Crystal & Space group & System & Functional & Remark & Result & measured \\
\hline
BaSr2Sn3O6 & C2 & - & MACE-MPA-0 (machine-learned potential) & - & volume 19 Å^3/atom & - \\
Co3NiSi8 & I4/mmm & (001) plane strained biaxially by +1% & GFN1-xTB (tight binding) & - & volume 14 Å^3/atom & - \\
NaCl-type LaSb & - & (001) plane strained biaxially by +1% & DFT (r2SCAN) & - & min. optical phonon freq. at Γ (imag. as negative) 108.2 cm⁻¹ & - \\
rocksalt ZnO & - & - & DFT (PBEsol) & without LO-TO splitting & highest phonon wavenumber at q = 0 (without LO–TO splitting) 236 cm⁻¹ & ZnO (P63mc): highest zone-centre phonon 551.7 cm⁻¹ (single crystal, 10 K, inelastic neutron scattering) \\
ZnSiO3 & Cm & -1% axial strain in the [001] direction & DFT (PBEsol) & - & theoretical energy gap 1.0 eV & - \\
HfSnS4 & P-3m1 & at 2 GPa & PBE+D3(BJ) & - & theoretical direct gap Eg,dir 1.540 eV & - \\
Ga2AlP3 & I-4m2 & (001) plane strained biaxially by -0.8% & PET-MAD-S 1.6 (machine-learned potential) & - & volume 20 Å^3/atom & - \\
Pb2ZrTiO6 & Pmm2 & - & MACE-MPA-0 (machine-learned potential) & without LO-TO splitting & highest phonon wavenumber at q = 0 (without LO–TO splitting) 739 cm⁻¹ & - \\
Hf5Al2C3 & R-3m & (0001) plane strained biaxially by +0.5% & PET-OMAD-S (machine-learned potential) & - & volume 16 Å^3/atom & - \\
InGaPSb & P3m1 & (0001) plane strained biaxially by +0.8% & DFT (PBE) & - & out-of-plane strain normal to (0001) -0.369 % & - \\
Cd3HgTe4 & R3m & - & r2SCAN+rVV10 & - & theoretical energy gap 0.6 eV & Cd0.75Hg0.25Te (alloy, F-43m): optical gap 1.15 eV (film, electrodeposited as x = 0.72, annealed at 300 C with Hg loss, optical absorption) \\
Mo4S3Te5 & Cm & -3.6% [010] uniaxial strain, lateral dimensions fixed & rVV10 & - & mh* (harmonic average over directions) 1.437 m₀; ΔE vs. the undeformed cell 15.05 meV per atom; uniaxial stress σ (positive in tension) -5.895 GPa & - \\